compound  space group  case  functional  remark  result  lab value
tetragonal Al<sub>3</sub>Rh<sub>2</sub>Nb  #123  (001)-plane biaxial strain: +1%  DFT (r2SCAN)  -  lattice parameter a 2.978 Å; length of lattice vector c 9.799 Å; ρ<sub>calc</sub> 7.253 g/cm3; average distance from each atom to its closest neighbor 2.618 Å; distance from aluminum to the closest atom in its first coordination shell 2.567 Å; longest Al bond length in the first coordination shell 2.978 Å  -
half-Heusler lithium zinc arsenide  #216  -  DFT (r2SCAN)  -  lattice parameter a 5.906 Å; ρ<sub>calc</sub> 4.748 g/cm3; average distance from each atom to its closest neighbor 2.557 Å; distance from lithium to the closest atom in its first coordination shell 2.557 Å; longest Li bond length in the first coordination shell 2.557 Å  a = 5.91 Å (C1), density 4.58 g/cm³ (zincblende)
cubic CoCu<sub>3</sub>  #221  -  DFT (r2SCAN)  -  lattice parameter a 3.590 Å; ρ<sub>calc</sub> 8.954 g/cm3; average distance from each atom to its closest neighbor 2.539 Å; mean Cu–neighbor distance (12 nearest neighbors) 2.539 Å  -
trigonal AlGaInP<sub>3</sub>  #156  (0001)-plane biaxial strain: +1%  DFT (r2SCAN)  -  lattice parameter a 4.000 Å; length of lattice vector c 9.703 Å; ρ<sub>calc</sub> 3.759 g/cm3; average distance from each atom to its closest neighbor 2.396 Å; distance from indium to the closest atom in its first coordination shell 2.501 Å; longest In bond length in the first coordination shell 2.550 Å  -
IrCuAl2  Cmme  -  DFT (r2SCAN)  -  lattice parameter a 5.072 Å; unit-cell parameter b 8.055 Å; length of lattice vector c 5.203 Å; ρ<sub>calc</sub> 9.677 g/cm3; average distance from each atom to its closest neighbor 2.543 Å; mean Cu–neighbor distance (12 nearest neighbors) 2.672 Å  a = 5.065 Å (X-ray powder diffraction, on the paper's own axes)
hexagonal Zn<sub>3</sub>Pd<sub>2</sub>Sc  #191  -  DFT (PBEsol)  -  lattice parameter a 5.042 Å; length of lattice vector c 4.286 Å; ρ<sub>calc</sub> 7.987 g/cm3; average distance from each atom to its closest neighbor 2.609 Å  -
orthorhombic In<sub>2</sub>KBr<sub>3</sub>  #71  -  DFT (r2SCAN)  -  lattice parameter a 4.679 Å; unit-cell parameter b 6.605 Å; length of lattice vector c 14.13 Å; ρ<sub>calc</sub> 3.868 g/cm3; average distance from each atom to its closest neighbor 3.294 Å; mean In–neighbor distance (6 nearest neighbors) 3.325 Å  -
hexagonal CuAgLa<sub>2</sub>Si<sub>2</sub>  #187  -  DFT (r2SCAN)  -  lattice parameter a 4.356 Å; length of lattice vector c 8.270 Å; ρ<sub>calc</sub> 6.175 g/cm3; average distance from each atom to its closest neighbor 2.752 Å  -
cubic ZrSc<sub>3</sub>  #221  -  DFT (r2SCAN)  -  lattice parameter a 4.590 Å; ρ<sub>calc</sub> 3.883 g/cm3; average distance from each atom to its closest neighbor 3.245 Å  -
CsYHgF6  P312  -  DFT (r2SCAN)  -  lattice parameter a 6.143 Å; ρ<sub>calc</sub> 4.411 g/cm3; average distance from each atom to its closest neighbor 2.292 Å; distance from mercury to the closest atom in its first coordination shell 2.316 Å; longest Hg bond length in the first coordination shell 2.316 Å  -
hexagonal Sn<sub>2</sub>Rh<sub>3</sub>Ba  #191  -  DFT (r2SCAN)  -  lattice parameter a 6.049 Å; length of lattice vector c 3.990 Å; ρ<sub>calc</sub> 8.976 g/cm3; average distance from each atom to its closest neighbor 2.792 Å  -
monoclinic Al<sub>2</sub>Ga<sub>3</sub>As<sub>3</sub>P<sub>2</sub>  #8  -  hybrid DFT (HSE06)  -  lattice parameter a 20.56 Å; unit-cell parameter b 3.957 Å; length of lattice vector c 5.596 Å; ρ<sub>calc</sub> 4.168 g/cm3; average distance from each atom to its closest neighbor 2.398 Å; β (conventional cell) 105.8 degrees  -
trigonal Ga<sub>3</sub>InPSb<sub>3</sub>  #156  -  DFT (r2SCAN)  -  lattice parameter a 4.281 Å; length of lattice vector c 14.20 Å; ρ<sub>calc</sub> 5.307 g/cm3; average distance from each atom to its closest neighbor 2.606 Å; distance from antimony to the closest atom in its first coordination shell 2.634 Å; longest Sb bond length in the first coordination shell 2.743 Å  -
Ti2GeO  R3m  -  DFT (r2SCAN)  -  lattice parameter a 2.869 Å; length of lattice vector c 21.40 Å; ρ<sub>calc</sub> 6.019 g/cm3; average distance from each atom to its closest neighbor 2.303 Å  -
trigonal NaKAsH  #156  -  DFT (r2SCAN)  -  lattice parameter a 5.085 Å; length of lattice vector c 4.409 Å; ρ<sub>calc</sub> 2.321 g/cm3; average distance from each atom to its closest neighbor 2.260 Å; mean As NN distance 1.543 Å  -
hexagonal Kr (krypton)  #194  2 GPa  HSE06+D3  -  lattice parameter a 3.776 Å; length of lattice vector c 6.169 Å; ρ<sub>calc</sub> 3.654 g/cm3; average distance from each atom to its closest neighbor 3.776 Å; distance from krypton to the closest atom in its first coordination shell 3.776 Å; longest Kr bond length in the first coordination shell 3.777 Å  Kr (P63/mmc): a = 4 Å (film, 26 K); Kr (fcc, Fm-3m) at ambient pressure: density 3.07 g/cm³
cubic NbInF<sub>6</sub>  #225  -  hybrid DFT (HSE06)  -  lattice parameter a 9.421 Å; ρ<sub>calc</sub> 2.555 g/cm3; average distance from each atom to its closest neighbor 2.012 Å  -
AgAl3  P2/c  -  DFT (r2SCAN)  -  lattice parameter a 4.969 Å; unit-cell parameter b 5.766 Å; length of lattice vector c 4.871 Å; ρ<sub>calc</sub> 4.790 g/cm3; average distance from each atom to its closest neighbor 2.797 Å; β (conventional cell) 110.3 degrees  -
InAl3As4  Cm  -  hybrid DFT (HSE06)  -  lattice parameter a 13.56 Å; unit-cell parameter b 4.089 Å; length of lattice vector c 7.086 Å; ρ<sub>calc</sub> 4.252 g/cm3; average distance from each atom to its closest neighbor 2.473 Å; β (conventional cell) 100.0 degrees  -
Cd3ZnSe4  R3m  -  hybrid DFT (HSE06)  -  lattice parameter a 4.260 Å; length of lattice vector c 41.99 Å; ρ<sub>calc</sub> 5.423 g/cm3; average distance from each atom to its closest neighbor 2.585 Å; distance from selenium to the closest atom in its first coordination shell 2.465 Å; longest Se bond length in the first coordination shell 2.658 Å  -
rhombohedral RuLiF<sub>6</sub>  #148  -  DFT (r2SCAN)  doubtful  lattice parameter a 5.027 Å; ⟨d<sub>NN</sub>⟩ (Li site, 6-fold coordination) 2.011 Å  a = 5.074, c = 13.524 Å (299 K, synchrotron powder XRD)
half-Heusler IrNbGe  -  uniaxially strained by +1.5% along [111]  DFT (r2SCAN)  -  lattice parameter a 6.001 Å; ρ<sub>calc</sub> 11.00 g/cm3; average distance from each atom to its closest neighbor 2.592 Å; distance from germanium to the closest atom in its first coordination shell 2.592 Å; longest Ge bond length in the first coordination shell 2.618 Å; mean strain normal to the load axis -0.425 %  -
trigonal Cd<sub>7</sub>MgS<sub>8</sub>  #156  -  DFT (r2SCAN)  -  lattice parameter a 8.290 Å; length of lattice vector c 6.731 Å; ρ<sub>calc</sub> 4.425 g/cm3; average distance from each atom to its closest neighbor 2.514 Å  -
monoclinic NbTe2  C2/m  -  r2SCAN+D3(BJ)  -  lattice parameter a 14.70 Å; unit-cell parameter b 3.668 Å; length of lattice vector c 9.401 Å; ρ<sub>calc</sub> 7.300 g/cm3; average distance from each atom to its closest neighbor 2.742 Å; β (conventional cell) 110.4 degrees  a = 19.39, b = 3.642, c = 9.375 Å (distorted 1T (1T') monoclinic, 300 K, X-ray diffraction, on the paper's own axes), density 7.62 g/cm³
CrB-type vanadium monoboride  -  uniaxially strained by -1.6% along [010]  DFT (r2SCAN)  -  lattice parameter a 3.041 Å; unit-cell parameter b 7.877 Å; length of lattice vector c 2.961 Å; ρ<sub>calc</sub> 5.784 g/cm3; average distance from each atom to its closest neighbor 2.004 Å; distance from vanadium to the closest atom in its first coordination shell 2.223 Å  VB (Cmcm): a = 3.06, b = 8.048, c = 2.972 Å (on the paper's own axes); unstrained VB (orthorhombic, Cmcm): density 5.6 g/cm³ (theoretical density)
tetragonal Ca<sub>2</sub>KRbP<sub>2</sub>  #99  -  DFT (r2SCAN)  -  lattice parameter a 5.039 Å; length of lattice vector c 7.617 Å; ρ<sub>calc</sub> 2.290 g/cm3; average distance from each atom to its closest neighbor 3.034 Å  -
monoclinic GaHf<sub>2</sub>O  #8  -  DFT (r2SCAN)  -  lattice parameter a 5.355 Å; unit-cell parameter b 3.092 Å; length of lattice vector c 7.608 Å; ρ<sub>calc</sub> 12.01 g/cm3; average distance from each atom to its closest neighbor 2.444 Å; mean Hf–neighbor distance (3 nearest neighbors) 2.312 Å  -
orthorhombic GaO (gallium monoxide)  #71  -  DFT (r2SCAN)  -  lattice parameter a 3.310 Å; unit-cell parameter b 3.948 Å; length of lattice vector c 8.243 Å; ρ<sub>calc</sub> 5.286 g/cm3; average distance from each atom to its closest neighbor 1.955 Å  -
ilmenite-type LiTaO3  R-3  -  DFT (r2SCAN)  -  lattice parameter a 5.213 Å; length of lattice vector c 14.24 Å; ρ<sub>calc</sub> 7.011 g/cm3; average distance from each atom to its closest neighbor 1.954 Å  LiTaO3 (3m, R3c): density 7.45 g/cm³ (single crystal)
orthorhombic AlZn<sub>2</sub>  #63  -  DFT (PBEsol)  -  lattice parameter a 7.542 Å; unit-cell parameter b 4.985 Å; length of lattice vector c 4.927 Å; ρ<sub>calc</sub> 5.656 g/cm3; average distance from each atom to its closest neighbor 2.509 Å; mean Zn–neighbor distance (12 nearest neighbors) 2.854 Å  -
rhombohedral Zn<sub>4</sub>CdS<sub>3</sub>Te<sub>2</sub>  #160  (11-20)-plane biaxial strain: -1.5%  hybrid DFT (HSE06)  -  lattice parameter a 4.075 Å; length of lattice vector c 49.67 Å; ρ<sub>calc</sub> 4.987 g/cm3; average distance from each atom to its closest neighbor 2.404 Å; distance from zinc to the closest atom in its first coordination shell 2.312 Å; longest Zn bond length in the first coordination shell 2.631 Å  -
rhombohedral Au<sub>6</sub>Nb<sub>2</sub>Ta  #166  2 GPa  DFT (r2SCAN)  -  lattice parameter a 8.036 Å; length of lattice vector c 8.212 Å; ρ<sub>calc</sub> 16.80 g/cm3; average distance from each atom to its closest neighbor 2.693 Å; distance from gold to the closest atom in its first coordination shell 2.676 Å; longest Au bond length in the first coordination shell 3.012 Å  -